Formula & Space group & System & expt. & Theory & Remark & Result \\
\hline
RbTlZn$_2$As$_2$ & P$\bar{3}$m1 & on the lattice of RbTlZn2Sb2 & - & PBEsol & - & shear modulus (Hill average) 14.11 GPa; Young's modulus (Hill average) 32.77 GPa; elastic constant C11 46.81 GPa; elastic constant C12 6.45 GPa; elastic constant C13 6.56 GPa; elastic constant C33 21.43 GPa \\
Sn$_2$SBr$_2$ & R$\bar{3}$m & - & - & LDA & - & shear modulus (Hill average) 16.45 GPa; Young's modulus (Hill average) 42.72 GPa; elastic constant C11 62.79 GPa; elastic constant C12 22.03 GPa; elastic constant C13 26.08 GPa \\
KRhSe$_2$ & R$\bar{3}$m & - & - & PET-OMAD-S (machine-learned potential) & - & shear modulus (Hill average) 26.17 GPa; Young's modulus (Hill average) 67.72 GPa; elastic constant C11 116.8 GPa; elastic constant C12 40.31 GPa; elastic constant C13 37.82 GPa; elastic constant C33 57.91 GPa \\
Ba$_4$Pd$_2$Au & R$\bar{3}$m & - & - & PET-OMAD-S (machine-learned potential) & - & shear modulus (Hill average) 10.60 GPa; Young's modulus (Hill average) 28.40 GPa; elastic constant C11 43.58 GPa; elastic constant C12 21.95 GPa; elastic constant C13 24.06 GPa; elastic constant C33 39.23 GPa \\
Ga$_3$Al$_5$As$_3$Sb$_5$ & R3m & - & - & PET-OMat-S (machine-learned potential) & - & shear modulus (Hill average) 30.98 GPa; Young's modulus (Hill average) 77.47 GPa; elastic constant C11 96.60 GPa; elastic constant C12 30.52 GPa; elastic constant C13 25.68 GPa; elastic constant C33 108.3 GPa \\
Au$_2$AlGaO$_4$ & R$\bar{3}$m & - & - & LDA & - & shear modulus (Hill average) 71.07 GPa; Young's modulus (Hill average) 190.7 GPa; elastic constant C11 307.5 GPa; elastic constant C12 111.8 GPa; elastic constant C13 123.8 GPa \\
VPt3 & Pm-3m & - & - & SevenNet-0 (machine-learned potential) & - & shear modulus (Hill average) 60.54 GPa; Young's modulus (Hill average) 168.4 GPa; elastic constant C11 311.7 GPa; elastic constant C12 228.8 GPa; elastic constant C44 78.01 GPa; Poisson's ratio (Hill average) 0.391 \\
Cu$_2$TiN$_2$ & P$\bar{3}$m1 & - & - & PET-MAD-S 1.6 (machine-learned potential) & - & shear modulus (Hill average) 93.59 GPa; Young's modulus (Hill average) 240.7 GPa; elastic constant C11 375.0 GPa; elastic constant C12 106.3 GPa; elastic constant C13 128.0 GPa; elastic constant C33 241.8 GPa \\
SnSi$_5$ & R32 & on the lattice of GeSi5 & - & PET-OMat-S (machine-learned potential) & - & shear modulus (Hill average) 45.86 GPa; Young's modulus (Hill average) 118.9 GPa; elastic constant C11 160.0 GPa; elastic constant C12 73.98 GPa; elastic constant C13 53.58 GPa; elastic constant C33 194.3 GPa \\
ZrTiMoCo & P4mm & - & - & PET-OMat-S (machine-learned potential) & - & shear modulus (Hill average) 42.38 GPa; Young's modulus (Hill average) 116.5 GPa; elastic constant C11 228.9 GPa; elastic constant C12 139.5 GPa; elastic constant C13 98.92 GPa; elastic constant C33 252.9 GPa \\
Y$_2$MnNi$_4$P$_3$ & P$\bar{4}$m2 & - & - & MACE-MPA-0 (machine-learned potential) & - & shear modulus (Hill average) 61.89 GPa; Young's modulus (Hill average) 162.2 GPa; elastic constant C11 226.4 GPa; elastic constant C12 84.63 GPa; elastic constant C13 115.3 GPa; elastic constant C33 203.9 GPa \\
Sr$_2$TeBr$_2$ & R$\bar{3}$m & - & - & MACE-MPA-0+D3(BJ) (machine-learned potential) & - & shear modulus (Hill average) 6.85 GPa; Young's modulus (Hill average) 17.61 GPa; elastic constant C11 37.31 GPa; elastic constant C12 11.60 GPa; elastic constant C13 8.78 GPa; elastic constant C33 11.74 GPa \\
Sr2RhPt3Si4 & P-4m2 & - & - & PET-OMat-S (machine-learned potential) & - & shear modulus (Hill average) 39.21 GPa; Young's modulus (Hill average) 105.5 GPa; elastic constant C11 164.5 GPa; elastic constant C12 73.22 GPa; elastic constant C13 98.30 GPa; elastic constant C33 157.1 GPa \\
Ni & Fm-3m & - & shear modulus = 78 GPa (fcc), Young's modulus = 205 GPa (bulk), C11 = 250 GPa (single crystal, 298 K, demagnetised), C12 = 154.8 GPa (single crystal, 4 K, 10 MHz pulse-echo), C44 = 124.7 GPa (single crystal, 293 K, adiabatic), Poisson's ratio = 0.306 (isotropic, unmagnetised) & CHGNet 0.3.0 (machine-learned potential) & - & shear modulus (Hill average) 68.72 GPa; Young's modulus (Hill average) 186.4 GPa; elastic constant C11 268.6 GPa; elastic constant C12 189.8 GPa; elastic constant C44 99.70 GPa; Poisson's ratio (Hill average) 0.356 \\
WTiSi$_3$C$_5$ & P3m1 & - & - & PET-OMat-S (machine-learned potential) & - & shear modulus (Hill average) 82.69 GPa; Young's modulus (Hill average) 216.4 GPa; elastic constant C11 319.5 GPa; elastic constant C12 97.03 GPa; elastic constant C13 120.6 GPa; elastic constant C33 389.1 GPa \\
Hf$_2$Ir$_2$Co$_2$InSn & P$\bar{4}$m2 & - & - & PET-OMat-S (machine-learned potential) & - & shear modulus (Hill average) 55.78 GPa; Young's modulus (Hill average) 149.3 GPa; elastic constant C11 257.2 GPa; elastic constant C12 100.1 GPa; elastic constant C13 120.7 GPa; elastic constant C33 191.3 GPa \\
Sn5Ge2C3 & R3m & - & - & MACE-MPA-0 (machine-learned potential) & - & shear modulus (Hill average) 11.75 GPa; Young's modulus (Hill average) 33.12 GPa; elastic constant C11 92.85 GPa; elastic constant C12 61.25 GPa; elastic constant C13 40.14 GPa; elastic constant C33 85.37 GPa \\
ZrAgZn$_2$ & Fm$\bar{3}$m & - & - & PET-OMat-S (machine-learned potential) & - & shear modulus (Hill average) 39.27 GPa; Young's modulus (Hill average) 104.4 GPa; elastic constant C11 137.3 GPa; elastic constant C12 84.11 GPa; elastic constant C44 50.99 GPa; Poisson's ratio (Hill average) 0.329 \\
Ti$_2$CoNiGe$_2$ & Pmc2$_1$ & on the lattice of Ti2CoIrGe2 & - & PET-OMat-S (machine-learned potential) & - & shear modulus (Hill average) 63.94 GPa; Young's modulus (Hill average) 163.5 GPa; Poisson's ratio (Hill average) 0.279; longitudinal speed of sound in a polycrystal 5.553 km/s; transverse speed of sound in a polycrystal 3.076 km/s; elastic Debye temperature 416.6 K \\
Ag5SnSb & P4/mmm & - & - & SevenNet-0 (machine-learned potential) & doubtful: it relaxed to a cell whose proportions differ from the given one's by over 8% & shear modulus (Hill average) 13.58 GPa; Young's modulus (Hill average) 38.21 GPa; elastic constant C11 80.69 GPa; elastic constant C12 54.97 GPa; elastic constant C13 64.59 GPa; elastic constant C33 96.40 GPa \\
IrCu$_6$ & C2/m & - & - & MACE-MPA-0 (machine-learned potential) & - & shear modulus (Hill average) 51.60 GPa; Young's modulus (Hill average) 139.2 GPa; Poisson's ratio (Hill average) 0.349; longitudinal speed of sound in a polycrystal 4.513 km/s; transverse speed of sound in a polycrystal 2.172 km/s; elastic Debye temperature 313.8 K \\
YZnIn & P-62m & - & - & PET-MAD-S 1.6 (machine-learned potential) & - & shear modulus (Hill average) 41.33 GPa; Young's modulus (Hill average) 102.9 GPa; energy relative to the C2/m structure 54.86 meV/atom; Poisson's ratio (Hill average) 0.244; longitudinal speed of sound in a polycrystal 4.296 km/s; transverse speed of sound in a polycrystal 2.499 km/s \\
Co & R$\bar{3}$m & - & Co (P63/mmc): shear modulus = 75 GPa; Co (α (hexagonal), P63/mmc): Young's modulus = 215 GPa (293 K) & EAM (force field) & - & shear modulus (Hill average) 64.60 GPa; Young's modulus (Hill average) 173.6 GPa; elastic constant C11 267.5 GPa; elastic constant C12 154.8 GPa; elastic constant C13 119.4 GPa; elastic constant C33 344.2 GPa \\
In2Al3PAs4 & Imm2 & - & - & PET-OMat-S (machine-learned potential) & - & shear modulus (Hill average) 33.78 GPa; Young's modulus (Hill average) 85.65 GPa; Poisson's ratio (Hill average) 0.268; Vickers hardness (empirical estimate) 5.101 GPa; longitudinal speed of sound in a polycrystal 5.016 km/s; transverse speed of sound in a polycrystal 2.826 km/s \\
Lu2GeO2 & I4/mmm & - & - & MACE-MPA-0 (machine-learned potential) & - & shear modulus (Hill average) 27.91 GPa; Young's modulus (Hill average) 73.77 GPa; elastic constant C11 164.9 GPa; elastic constant C12 62.65 GPa; elastic constant C13 13.64 GPa; elastic constant C33 128.1 GPa \\
Rh4NiSi2 & R-3m & - & - & MACE-MPA-0 (machine-learned potential) & - & shear modulus (Hill average) 80.23 GPa; Young's modulus (Hill average) 214.7 GPa; elastic constant C11 324.5 GPa; elastic constant C12 195.6 GPa; elastic constant C13 160.0 GPa; elastic constant C33 313.8 GPa \\
Ru$_3$NiGa$_4$ & R$\bar{3}$m & - & - & SevenNet-l3i5 (machine-learned potential) & - & shear modulus (Hill average) 37.04 GPa; Young's modulus (Hill average) 104.2 GPa; elastic constant C11 232.6 GPa; elastic constant C12 165.8 GPa; elastic constant C13 155.8 GPa; elastic constant C33 255.8 GPa \\
Li$_2$MgZrSeS$_3$ & Pm & - & - & PET-MAD-S 1.6 (machine-learned potential) & - & shear modulus (Hill average) 34.24 GPa; Young's modulus (Hill average) 84.29 GPa; Poisson's ratio (Hill average) 0.231; longitudinal speed of sound in a polycrystal 5.362 km/s; transverse speed of sound in a polycrystal 3.171 km/s; elastic Debye temperature 394.9 K \\
Ba$_2$CdP$_2$ & Cmc2$_1$ & - & - & PET-MAD-S 1.6 (machine-learned potential) & - & shear modulus (Hill average) 24.60 GPa; Young's modulus (Hill average) 61.74 GPa; Poisson's ratio (Hill average) 0.255; longitudinal speed of sound in a polycrystal 3.921 km/s; transverse speed of sound in a polycrystal 2.249 km/s; elastic Debye temperature 237.6 K \\
Co$_2$Ni$_{12}$CuAg & Cmmm & - & - & SevenNet-0 (machine-learned potential) & - & shear modulus (Hill average) 63.09 GPa; Young's modulus (Hill average) 170.7 GPa; Poisson's ratio (Hill average) 0.353; longitudinal speed of sound in a polycrystal 5.516 km/s; transverse speed of sound in a polycrystal 2.628 km/s; elastic Debye temperature 392.3 K \\
Cs$_2$MnF$_4$ & I4/mmm & - & - & r2SCAN & - & shear modulus (Hill average) 15.78 GPa; Young's modulus (Hill average) 41.78 GPa; elastic constant C11 71.31 GPa; elastic constant C12 28.62 GPa; elastic constant C13 23.91 GPa; elastic constant C33 62.24 GPa \\
Pt$_7$Pd$_2$ & P$\bar{6}$2m & - & - & EAM (force field) & - & shear modulus (Hill average) 39.32 GPa; Young's modulus (Hill average) 111.7 GPa; elastic constant C11 279.6 GPa; elastic constant C12 199.1 GPa; elastic constant C13 193.4 GPa; elastic constant C33 387.9 GPa \\